First-principles data

HSE gives Sb4S3 (R-3m) a calculated electronic band gap of 0.00 eV.
HSE predicts that MgHgSe2 (Pna21) has a calculated electronic band gap of 1.75 eV.
r²SCAN+rVV10 gives tetragonal La2MgTe4 (I-42d) a calculated electronic band gap of 1.34 eV.
r²SCAN predicts that Er3Pt2Ga9 (Immm) (remark: 4f levels left out) has a calculated electronic band gap of 0.00 eV.
Experiment gives SnNb2O6 (C2/c) a band gap of 2.4 eV. HSE gives monoclinic SnNb2O6 (C2/c) a calculated electronic band gap of 2.50 eV.
HSE gives orthorhombic MnGa2WO8 (Cmmm) a calculated electronic band gap of 2.32 eV.
HSE gives C8H8HoNO9 (P-1) (remark: 4f levels left out) a calculated electronic band gap of 3.84 eV.
r²SCAN predicts that BaPdCuSi2 (I-4m2) has a calculated electronic band gap of 0.00 eV.
HSE predicts that tetragonal Ba3In2O4S2 (I4/mmm) has a calculated electronic band gap of 1.29 eV.
HSE gives monoclinic Tl2Pt(CN)4 (P21/c) a calculated electronic band gap of 3.37 eV.
r²SCAN+U predicts that MgTi3V5O16 (P1) has a calculated electronic band gap of 0.32 eV.
HSE predicts that Na2Ni2MnO6 (C2/m) has a calculated electronic band gap of 2.40 eV.
r²SCAN gives tetragonal Sc3AuO (I4/mcm) a calculated electronic band gap of 0.00 eV.
HSE gives tetragonal La2HfPt3Ge4 (P-4m2) a calculated electronic band gap of 0.00 eV.
HSE predicts that monoclinic BaCuIrO6 (C2) has a calculated electronic band gap of 1.72 eV.
HSE gives SrSn2Se4 (Pnma) a calculated electronic band gap of 1.41 eV.
HSE predicts that rhombohedral CuNi2AsO6 (R3) has a calculated electronic band gap of 1.34 eV.
When Ta3Au (A15, Pm-3n) is measured, the band gap is 0 eV (a metal, no gap). r²SCAN gives tetragonal Ta3Au (P4/mmm) a calculated electronic band gap of 0.00 eV.
HSE predicts that monoclinic MgGa2TeS6 (C2/c) has a calculated electronic band gap of 2.30 eV.
HSE gives triclinic C17H19ClN2O (P-1) a calculated electronic band gap of 2.53 eV.
HSE gives monoclinic Mn3V(PO4)4 (Pm) a calculated electronic band gap of 1.70 eV.
HSE gives cubic TlAlO2 (Fd-3m) a calculated electronic band gap of 3.44 eV.
HSE predicts that tetragonal Sr2MnNbO6 (I4/m) has a calculated electronic band gap of 1.77 eV.
r²SCAN predicts that monoclinic K2MgPuS4 (P2/m) has a calculated electronic band gap of 0.59 eV.
HSE gives rhombohedral GdHCl (R-3m) a calculated electronic band gap of 0.00 eV.
HSE gives cubic Rb3Bi a calculated electronic band gap of 0.64 eV.
r²SCAN+rVV10 predicts that C8H15NO6 (P1) has a calculated electronic band gap of 3.83 eV.
HSE predicts that monoclinic AgMnO4 (P21/c) has a calculated electronic band gap of 1.44 eV.
HSE gives rhombohedral MgCoMn3O8 (R-3m) a calculated electronic band gap of 2.35 eV.
HSE predicts that Rb3Y2US6 (C2/m) has a calculated electronic band gap of 0.97 eV.
HSE predicts that Au8ZnIn2 (Immm) has a calculated electronic band gap of 0.00 eV.
HSE gives K2BaCd2H8 (R-3m) a calculated electronic band gap of 4.41 eV.